Computed values

MgZnCl4 (space group Pc, No. 7); LAK (remark: doubtful: it includes the strain energy of another functional's geometry); formation enthalpy -1.82 eV per atom
V2H (divanadium hydride) (space group I4_1/amd, No. 141), C_i^×, 24-atom host supercell; DFT (r2SCAN); maximum displacement of a host atom from its unrelaxed position 1.839 Å
rhombohedral BiI3 (space group R-3), sheet, 2 layers; PBEsol+D3; calculated minimum direct energy gap 2.396 eV [experiment: bulk BiI3 (R-3): smallest direct gap 1.96 eV (single crystal, spectroscopic ellipsometry)]
SrCuP (space group P63/mmc); DFT (PBEsol); D(E) averaged from about 0.4 eV below to about 0.4 eV above EF 0.156 states/eV per atom